DFT results

LaNbO4 [P2/c]; r²SCAN+D3(BJ)-ATM (remark: without LO-TO splitting); top zone-centre optical mode: 791 cm⁻¹; vs measured: LaNbO4 (monoclinic fergusonite, C2/c): highest zone-centre phonon 803.4 cm⁻¹ (powder, 300 K, Raman spectroscopy)
CaZrP (calcium zirconium phosphide) [#129]; r2SCAN meta-GGA; formation enthalpy: -1.1 eV atom⁻¹
Al2InP2Sb [#8]; DFT-LDA; mean atomic volume: 24 Å3/atom
SnSe [P3m1], -2.4% biaxial strain in the (0001) plane; rMS-RPBEl; D(E) averaged from about 0.2 eV below to about 0.2 eV above EF: 0.049 states/eV per atom
Na2H2ClF3 [#6]; MACE-MPA-0 (machine-learned potential); mean atomic volume: 15 Å3/atom
SrTe (strontium monotelluride) [#194], external pressure of 3 GPa; HSE06 hybrid DFT; mean atomic volume: 35 Å3/atom
stannite Cu2CdSiTe4 [I-42m]; vdW-DF-C09; mean atomic volume: 28 Å3/atom
orthorhombic nickel monosilicide [#62], ε_[010] = +1.5%, uniaxial; DFT (PBEsol); D(E) averaged from about 0.2 eV below to about 0.2 eV above EF: 0.251 states/eV per atom; E_strain: 1.065 meV atom⁻¹; σ (uniaxial, tension positive): 2.025 GPa
intermetallic BaNiGa [#187]; DFT (PBEsol); ρλ figure of merit for basal-plane transport: 12.83 10⁻¹⁶ Ω m²; ρλ along the c-axis: 15.78 10⁻¹⁶ Ω m²
intermetallic Co4PtNi [#191], external pressure of 12 GPa; r²SCAN+rVV10; total magnetic moment per atom: 1.5 μ_B/atom
Al3GaO4 (aluminum gallium oxide) [#1]; RPA@r²SCAN; ΔH_mix relative to GaO (Imm2) and AlO (Imm2): -21.57 meV atom⁻¹
Al6N2P3As [P3m1]; r2SCAN meta-GGA; crystal density: 2.877 g/cm3; average distance from each atom to its closest neighbor: 2.135 Å; length of lattice vector a: 3.642 Å; c: 17.98 Å; d_avg (Al site to first-shell neighbours): 2.218 Å
ilmenite-type ZnSiO3 [R-3], at 5 GPa; r2SCAN meta-GGA; total (electronic + ionic) dielectric constant: 12
Ba3CaSe4 [P4/mmm], -1.5% uniaxial strain along [110]; DFT (PBEsol); lowest optical phonon frequency at Γ (imaginary shown as negative): 37.54 cm⁻¹; mean clamped-ion dielectric constant: 5.640; long-wavelength index of refraction (isotropic average): 2.375
MoVSi2C4 [#156]; r2SCAN meta-GGA; formation enthalpy: 0.0 eV atom⁻¹
intermetallic RuPt4 [#87]; HSE06 hybrid DFT; formation enthalpy: 0.0 eV atom⁻¹
ZrGe [P63/mmc]; WC; D(E) averaged from about 0.2 eV below to about 0.2 eV above EF: 0.384 states/eV per atom; average Fermi velocity: 4.458 10⁵ m/s
AuRhO2 (gold rhodium oxide) [#194]; r2SCAN meta-GGA (remark: doubtful); directional harmonic mean hole mass ⟨1/mh*⟩⁻¹: 4.182 m₀
TiHfTaGe6 (titanium hafnium tantalum germanide) [#3], external pressure of 4.5 GPa; N12; mean atomic volume: 15 Å3/atom
CaKI2Br [#1]; r2SCAN meta-GGA; lowest optical phonon frequency at Γ (imaginary shown as negative): 32.39 cm⁻¹; mean clamped-ion dielectric constant: 2.889; long-wavelength index of refraction (isotropic average): 1.700
CsIrTe2 (cesium iridium telluride) [#164]; r2SCAN meta-GGA; total (electronic + ionic) dielectric constant: 13
NbTaSb2O10 [#38]; r²SCAN+D3(BJ); directional harmonic mean hole mass ⟨1/mh*⟩⁻¹: 4.623 m₀
Ag2BeGeS4 [#82], +2.25% [110]/[001] shear strain; DFT (PBEsol); computed VBM–CBM gap: 1.3 eV
wurtzite InP [P63mc], +1.5% uniaxial strain along [1-100]; DFT (PBEsol) (remark: without LO-TO splitting); top zone-centre optical mode: 324 cm⁻¹; vs measured: unstrained InP (zinc blende, F-43m): highest zone-centre phonon 302 cm⁻¹ (confocal micro-Raman)